{"compound": "pyrochlore Sn2Ta2O7", "method": "MACE-MPA-0 (machine-learned potential)", "volume [A^3/atom]": 14.0, "expt.": "volume 13.08 Å³/atom (diffraction)"}
{"compound": "CaIn2Si2", "space_group": "P4mm, No. 99", "system": "+3% equibiaxial strain in (001)", "method": "revTPSS", "D(E) averaged from about 0.2 eV below to about 0.2 eV above EF [states/eV per atom]": 0.208}